DFT results

Task: estimate the mBEEF result for Ga2Rh3Y (space group P6/mmm).
Answer: volume 16.7 Å³/atom

Q: What does TM give for D022 Al3V (space group I4/mmm) (uniaxially strained by -1.6% along [100])?
A: The volume is 14.2 Å³/atom.

Task: estimate the AM05 result for Zn3Rh2PtZr3 (space group P-62m).
Answer: volume 16.5 Å³/atom

Q: What does r²SCAN give for B2 MnPd (space group Pm-3m) (+1% biaxial strain in the (110) plane) (remark: not the ground state)?
A: The volume is 15.2 Å³/atom.
Measurements on unstrained MnPd (Pm-3m) find a volume of 15.63 Å³/atom (diffraction).

Task: estimate the vdW-DF2 result for Ba2Al (space group I4/mmm).
Answer: volume 47.1 Å³/atom

Q: What does LAK give for CuAgScSi (space group F-43m)?
A: The volume is 16.2 Å³/atom.

Task: estimate the LAK result for ScY3O (space group Pm-3m).
Answer: volume 24.4 Å³/atom

Q: What does LAK give for P3O4Br (space group P4/mmm)?
A: The volume is 13.0 Å³/atom.

Task: estimate the GGA-PBEsol result for Ni3CoFe2 (space group P2/m).
Answer: volume 10.7 Å³/atom

Task: estimate the LDA result for LiCaN (space group P42/mmc).
Answer: volume 14.7 Å³/atom

Task: estimate the TM result for Ni3AgN (space group Pm-3m) (+1.5% biaxial strain in the (001) plane).
Answer: volume 11.0 Å³/atom

Task: estimate the HSE result for KZnAs (space group P63/mmc).
Answer: volume 26.8 Å³/atom
In the lab, it shows a volume of 26.43 Å³/atom (diffraction).

Q: What does GGA-PBEsol give for Ru2Al3 (space group P-3m1)?
A: The volume is 15.2 Å³/atom.

Q: What does r2SCAN+D3(BJ)-ATM give for Ga7N2P4As (space group R3m)?
A: The volume is 17.8 Å³/atom.

Q: What does GGA-PBEsol give for SnGeS4 (space group I-4) ((100)-plane biaxial strain: +1.5%)?
A: The volume is 26.1 Å³/atom.

Task: estimate the LDA result for SnGe3O8 (space group Cmmm).
Answer: volume 9.8 Å³/atom

Q: What does GGA-PBEsol give for ZnPtSr2 (space group P4/mmm)?
A: The volume is 25.7 Å³/atom.

Q: What does r2SCAN+rVV10 give for ZrPtS3Te (space group P3m1)?
A: The volume is 22.7 Å³/atom.

Task: estimate the GGA-PBEsol result for Mo3Nb5 (space group Cmmm).
Answer: volume 16.6 Å³/atom

Q: What does r²SCAN give for HgZn2CoMg2 (space group C2/m)?
A: The volume is 16.3 Å³/atom.

Q: What does r2SCAN+D3(BJ) give for GaInMg5 (space group P4/mmm)?
A: The volume is 21.9 Å³/atom.

Q: What does HSE give for Ga2Cu2CaSr (space group P-3m1)?
A: The volume is 22.7 Å³/atom.

Task: estimate the r²SCAN result for InAlLa2Ba4O2 (space group I4/mmm).
Answer: volume 30.3 Å³/atom

Q: What does HISS give for AgRb5O2Te (space group P4/mmm)?
A: The volume is 33.9 Å³/atom.

Q: What does PET-MAD-S 1.6 (machine-learned potential) give for Pb3Nb5 (space group Cmmm)?
A: The volume is 20.4 Å³/atom.

Q: What does OFR2 give for Al2Ga3InP6 (space group P3m1)?
A: The volume is 21.0 Å³/atom.

Task: estimate the HSE03 result for Pb2Cd2AsP2Sb (space group C2).
Answer: volume 30.0 Å³/atom

Q: What does r2SCAN+D4+SOC give for HgCd3STe3 (space group P3m1) (uniaxially strained by -1.5% along [11-20])?
A: The volume is 32.1 Å³/atom.

Task: estimate the HSE12s result for Tl3Pd2 (space group P-3m1).
Answer: volume 22.1 Å³/atom

Q: What does r²SCAN give for LiAgAl2 (space group P4/mmm)?
A: The volume is 15.6 Å³/atom.

Task: estimate the SCAN+rVV10 result for CsRb7Te4 (space group Pm).
Answer: volume 46.2 Å³/atom

Task: estimate the Tersoff (force field) result for 2H-SiC (space group P63mc) (+1.6% biaxial strain in the (11-20) plane).
Answer: volume 10.0 Å³/atom
In experiments on unstrained SiC (P63mc), the volume is 10.34 Å³/atom (diffraction).